Simulation summary

| compound | symmetry | case | theory | result | lab value |
|---|---|---|---|---|---|
| NbB2 | R-3m, No. 166 | - | PBEsol+DMFT | calculated band gap 0.00 eV | NbB2 (phase not stated): band gap 0 eV (metallic, no gap) |
| SnS | P4/nmm | started as Cmce | rev-vdW-DF2 | average volume per atom 25.4 Å3/atom | SnS (Pnma): volume 24.54 Å³/atom (diffraction) |